First-principles data

At the r²SCAN level, Fe$_{5}$CoGa$_{2}$ [Pbam, orthorhombic] shows a crystallographic density D$_{x}$ of 8.21 g/cm³, an E$_{hull}$ (compound itself excluded from the hull) of 24 meV per atom, a cohesive energy of 4.35 eV/atom and an electronic DOS g(E$_{F}$) of 0.37 per eV per atom.

According to r2SCAN's bands fitted to HSE06's (with spin-orbit coupling), Li2HgSnTe4 [I-42m] has an energy gap E$_{g}$ of the band structure used, at the HSE06+SOC level of 1.01 eV.

According to revTPSS, Ti$_{3}$PbO [Cmcm, orthorhombic] has an enthalpy of formation of -1.11 eV/atom.

At the r2SCAN+rVV10 level, LuMoO$_{4}$ [C2/c, monoclinic] shows a cell volume per atom of 11.7 Å3/atom.

According to r²SCAN, ordered MgSe$_{0.75}$S$_{0.25}$ [R3m, rhombohedral] has a max. principal κ$_{L}$ (300 K, BTE, r2SCAN) of 19.09 W/(m K).

According to HSE06, Zr3Ni3Sb4 [I-43d] has a cell volume per atom of 18.5 Å3/atom. In experiments on it, the volume is 18.60 Å³/atom (295 K, diffraction).

At the r²SCAN level, CuSb [P63/mmc] shows a B$_{0}$ of 93 GPa.

At the r2SCAN+rVV10 level, β-indium(II) selenide(0001) [P6$_{3}$/mmc, hexagonal] shows a VBM depth below vacuum of 5.94 eV.

At the r2SCANh level, double perovskite tricalcium tungstate shows a cell volume per atom of 12.8 Å3/atom. Experiment gives it a volume of 12.91 Å³/atom (diffraction).

At the r²SCAN level, TlBa2RuO6 [C2/m] shows a magnetization M of 0.00 Bohr magnetons per atom.

According to PBEsol, Sr7In3O2 [Cmmm] has an enthalpy of formation of -1.20 eV/atom.

According to r²SCAN, Ho$_{5}$S$_{7}$ [C2/m, monoclinic] has a cell volume per atom of 22.4 Å3/atom.

According to Boltzmann equation in r2SCAN+rVV10, InAsSe [Pnma, orthorhombic] has an off-diagonal fraction κ$_{OD}$/κ$_{L}$ at 300 K (BTE, r2SCAN) of 1.00 %, a highest-to-lowest directional ratio of lattice thermal conductivity κ$_{l}$ at 300 K obtained by solving the BTE with r2SCAN force constants of 11.78, a lattice thermal conductivity along the least conductive direction at 300 K (BTE, r2SCAN) of 0.93 W/(m K), a mean relative phonon linewidth at 300 K (BTE, r2SCAN) of 1.40 % and an average κ$_{L}$ at 300 K (BTE, r2SCAN) of 5.35 W/(m K).

According to r2SCAN+rVV10, fcc metallic rhodium has a cell volume per atom of 13.6 Å3/atom. Experimentally, it has a volume of 13.75 Å³/atom (diffraction).

According to r²SCAN, MnGaAl$_{2}$ [P4$_{2}$/mnm, tetragonal] has a max. atomic moment of 1.83 μB, a μ$_{0M}$ of 0.00 T, an abs(P(E$_{F}$)) of 0.00 % and a min(E$_{non}$-FM) − E$_{FM}$ of -23 meV per magnetic atom.

At the r²SCAN level, TaMn$_{2}$Pd$_{9}$(113) [P4/mmm, tetragonal] shows a workfunction of 4.80 eV.

According to Boltzmann equation in r2SCAN+U, Ba$_{2}$SrY$_{2}$Cu$_{2}$PtO$_{10}$ [C2/m, monoclinic] has a proportion of κ$_{lat}$ due to intermode phonon tunnelling at 300 K (Boltzmann transport, r²SCAN+U) of 10.29 % and a r2SCAN+U average phonon linewidth-to-frequency ratio at 300 K of 2.0 %.

At the HSE06 level, antifluorite Rb2S [Fm-3m] shows a computed band gap of 2.92 eV.

According to r2SCAN+rVV10, Pm$_{4}$HgS$_{2}$ [R-3m, rhombohedral] has a median-to-maximum ratio of the plasma frequencies along the three principal axes of 1, a solar absorptance of a flat surface of 47 %, a light transmittance τ$_{v}$ of a layer of thickness 10 nm under daylight illumination of 44 %, a plasmonic figure of merit −ε′/ε″ at 633 nm of 0.33, an optical reflectivity at a wavelength of 633 nm of 51 % and a polarization contrast in reflectance at 633 nm of 2 points.

At the r2SCAN with the coupling to phonons level, Ti$_{2}$ZnN MAX phase (spin-orbit: if heavy) shows a Sommerfeld coefficient γ (r2SCAN, SOC-corrected where applicable) of 6.31 mJ/(mol K²).

At the r2SCAN+DMFT at 600 K with a fixed double counting level, YCoCu [Imma, orthorhombic] (double counting: fixed, bands: r2scan, kelvin: 600, wavelength: 5000) shows a paramagnetic gap from the DMFT optics calculation of 0.0 eV, a DMFT reflectance at 5000 nm of 85 %, an α$_{DMFT}$(λ = 5000 nm) of 29.4 per μm, a DMFT optical conductivity integrated up to 0.5 eV, normalized to the band-structure value of 98 %, a solar absorptance α$_{s}$ of a planar surface (DMFT) of 35.9 % and a light transmittance τ$_{v}$ (metal film, thickness 10 nm, DMFT) of 21 %.

According to HSE06, wurtzite-derived Mg$_{2}$PN$_{3}$ has a computed smallest direct gap of 5.80 eV.

At the r²SCAN level, Nb$_{5}$Se$_{4}$ [I4/m, tetragonal] shows a crystallographic density D$_{x}$ of 7.60 g/cm³, an E$_{hull}$ (compound itself excluded from the hull) of 12 meV per atom, a cohesive energy of 5.50 eV/atom and an electronic DOS g(E$_{F}$) of 0.53 per eV per atom.

At the HSE06+D3 level, ordered AlSb$_{0.5}$As$_{0.5}$ [I-42d, tetragonal] (temperature: 300) shows a c-axis lattice thermal conductivity at 300 K from the Boltzmann transport equation with HSE06 of 40.00 W/(m K).

At the HSE06 level, CsErCdTe$_{3}$ [Cmcm, orthorhombic] (remark: 4f levels left out) shows a computed band gap of 2.20 eV.

According to Boltzmann equation in r2SCAN+U, Fe$_{13}$O$_{15}$ [P-1, triclinic] has a proportion of κ$_{lat}$ due to intermode phonon tunnelling at 300 K (Boltzmann transport, r²SCAN+U) of 19.91 % and a mean fractional linewidth ⟨Γ/ω⟩ at T = 300 K from the r2SCAN+U phonon Boltzmann equation of 3.35 %.

According to HSE06, ordered CaTe$_{0.25}$S$_{0.75}$ [Pm-3m, cubic] has a cell volume per atom of 25.6 Å3/atom.

At the a fit to the RPA's screening (on r2SCAN's bands) level, GaSiTe [R-3m, rhombohedral] shows a screening wave vector of 1.18 Å⁻¹.

According to r²SCAN, Al$_{2}$GeTe [I-42d, tetragonal] has a max. principal κ$_{L}$ (300 K, BTE, r2SCAN) of 22.91 W/(m K) and a lattice thermal conductivity enhancement on isotopic purification at 300 K (r2SCAN) of 5.51 %.

At the r2SCAN+rVV10 level, Y2Ga [Pnma] shows a B$_{0}$ of 57 GPa.

At the HSE06 level, PbNd₃O₆ [R-3] shows an enthalpy of formation of -2.81 eV/atom.

At the r2SCANh level, In$_{5}$P$_{3}$Te$_{3}$ [Cm, monoclinic] shows an enthalpy of formation of -0.41 eV/atom.